First-principles data

1. PbO in P63mc: r2SCAN+rVV10 volume 20.9 A^3/atom; vs observed: PbO (P4/nmm): volume 19.63 Å³/atom (78 K, diffraction)
2. CuAlSe0.214S1.786 in I-42d, random-alloy phase: HSE computed band gap with SOC 3.02 eV, computed bandgap bowing coefficient b 0.41 eV
3. La2GeS in I41/amd, (101) face, outermost layer LaS, subsurface LaGe: r2SCAN+rVV10 mean of the two principal surface stresses (tension positive) 0.3 N/m
4. Lu2O3 in Ia-3, O migration by the vacancy mechanism, charge: -2, path: the easiest: r2SCAN on a learned potential's paths activation barrier for hopping 1.06 eV
5. WSb2O6 in P-1, (100) face, outermost layer Sb, subsurface O and O: r²SCAN mean of the two principal surface stresses (tension positive) 0.1 N/m
6. V2WO8 in Cm, niobium-for-tungsten substitution: r2SCAN with HSE06 band edges unpaired-electron count n_unp at a net charge of +2 1, unpaired-electron count n_unp at a net charge of +1 0.00, unpaired-electron count n_unp at a net charge of -1 0.00
7. CuAu-ordered InGaSb2, neutral indium-site vacancy, In-rich: r2SCAN+rVV10 formation enthalpy 2.04 eV
8. SiAsTe3 in R-3, (10-17) face, outermost layer Te, subsurface Te (out of SiTe), Si (out of SiTe), As, Te and Te: r2SCAN+rVV10 specific surface energy 0.29 J/m2
9. alumotantite (AlTaO4), silicon-for-aluminum substitution: r2SCAN with HSE06 band edges (remark: further charges may be stable) (+/0) level relative to the valence band maximum 4.47 eV, (+/0) level's depth below the conduction band minimum 0.49 eV
10. LaNiB3O7 in Cmme, (221) surface, ending in 2 O over B: r2SCAN+U ESS − EV (filled surface states) 0.31 eV, lowest empty surface level below the bottom of the conduction band 0.60 eV, mean of the two principal surface stresses (tension positive) 1.2 N/m
11. YCuSe2 in P2/m, yttrium-on-copper antisite defect: r2SCAN with HSE06 band edges (remark: further charges may be stable) unpaired-electron count n_unp at a net charge of +2 0.00, unpaired-electron count n_unp at a net charge of +1 1
12. PtSe2 in R-3m, (0001) face, outermost layer Se, subsurface Pt, Se and Se: r2SCAN+rVV10 work of cleavage 24.3 meV Å⁻², mean of the two principal surface stresses (tension positive) 0.6 N/m
13. HfV2MoO6 in R3, (11-20) face, outermost layer O, subsurface 2 O, from the bulk band edges: HSE VBM depth below vacuum 5.14 eV
14. stannite Cu2ZnGeS4, (001) face, outermost layer half a layer of Cu, subsurface 2 S: r²SCAN computed Eg,surf 0.78 eV
15. Al2S3 in I41/amd, Si on Al's site, site 8c at 0 0 0, in the growth that favours it most: r2SCAN with HSE06 band edges (remark: further charges may be stable) defect formation energy E^f for a mid-gap Fermi level 0.73 eV
16. Sn(IO3)4 in P-1, oxygen-site vacancy, 2i site at (0.27, 0.14, 0.55), in equilibrium with the host's decomposition products: r2SCAN+rVV10 with HSE06 band edges (remark: further charges may be stable) formation energy in the +2 charge state with the Fermi level at the valence band maximum -1.74 eV, formation energy in the +1 charge state with the Fermi level at the valence band maximum 0.17 eV, formation energy in the 0 charge state with the Fermi level at the valence band maximum 1.77 eV
17. HfZr3O in Pm-3m, (111) surface, ending in half a plane of O over HfZr3: r²SCAN WF 4.24 eV
18. Pd0.75Ir0.25Ge in Pnma, random-alloy phase: r²SCAN mixing enthalpy -22.7 meV atom⁻¹, regular solution parameter Ω -0.242 eV per shared site, theoretical density 10.45 g/cm3, excess volume relative to Vegard's law -0.5 %
19. quartz (SiO2) in P3221, defect pair of a carbon-for-oxygen substitution and a magnesium-for-silicon substitution: HSE (remark: C_O–Mg_Si(-4) may not be converged) Eb (energy cost of separating the pair) for Fermi energy at the conduction band edge -3.93 eV
20. Nb2W3Mo2 in R-3m, (10-17) surface, ending in Nb2W3Mo2 over Nb2W3Mo2: r²SCAN mean of the two principal surface stresses (tension positive) 4.0 N/m
21. Al2Se3 in Cc, Ti on Al's site, site 4a at 0.03 0.25 0.5, in the growth that favours it most: r2SCAN+rVV10 with HSE06 band edges defect formation energy E^f for a mid-gap Fermi level 1.18 eV
22. Ag2SiS3 in P21/c, (001) face, outermost layer half a layer of Ag, subsurface 2 S, Ag, S, 2 Si, S, Ag, 2 S and 2 Ag, from the bulk band edges: r²SCAN VBM depth below vacuum 5.64 eV
23. GaAl2As3 in Cc, carbon-for-arsenic substitution, site 4a: 0.37 0.25 0.63: HSE (0/-) level relative to the valence band maximum 0.05 eV, (0/-) level's depth below the conduction band minimum 2.03 eV
24. HfZrO4 in Pc, defect pair of a gallium-for-hafnium substitution and a hydrogen interstitial, atomically ordered alloy: HSE (remark: shallow levels aren't counted) highest stable charge state 1 e, most negative thermodynamically stable charge state -2 e
25. Zn2TeSe in Cm, nitrogen-for-tellurium substitution, site 2a: 0.43 0 0.8: r2SCAN+rVV10 with HSE06 band edges (0/-) level relative to the valence band maximum 0.05 eV, (0/-) level's depth below the conduction band minimum 2.05 eV
26. α-BaCu2S2, (001) face, outermost layer CuS, subsurface Cu: r²SCAN lowest empty surface level below the bottom of the conduction band 0.23 eV, mean of the two principal surface stresses (tension positive) 0.8 N/m
27. BaP4Te2 in Pnma, hydrogen interstitial: DD-RSH-CAM (remark: further charges may be stable) (+/-) level relative to the valence band maximum 1.00 eV, (+/-) level's depth below the conduction band minimum 0.72 eV
28. NaCl-type InTe, (111) face, outermost layer In, subsurface Te: r2SCAN+rVV10 WF 4.15 eV
29. Cs3HgBr5 in Pnma, (011) face, outermost layer Br, subsurface Br and Hg, from the bulk band edges: HSE electron affinity (EA) 3.59 eV
30. α-Mg2V2O7 in P21/c, V vacancy, site 4e at 0.36 0.74 0.03, in the growth that favours it most: r2SCAN with HSE06 band edges (remark: further charges may be stable) formation energy in the -3 charge state with the Fermi level at the valence band maximum 15.99 eV, formation energy in the -4 charge state with the Fermi level at the valence band maximum 21.14 eV, formation energy in the -5 charge state with the Fermi level at the valence band maximum 25.19 eV
31. β-Si3N4 in P63/m, defect pair of a carbon-for-nitrogen substitution and a phosphorus-for-silicon substitution: HSE (remark: some electrons of C_N–P_Si(-4) may be the host's own; C_N–P_Si(-4) may not be converged) metastable (3-/4-) level relative to the valence band maximum 5.30 eV, metastable (3-/4-) level's depth below the conduction band minimum 0.48 eV
32. monoclinic La2SiO5, (100) face, outermost layer O, subsurface La: r²SCAN O surface-atom displacement along the outward normal, referenced to the slab center -0.33 Å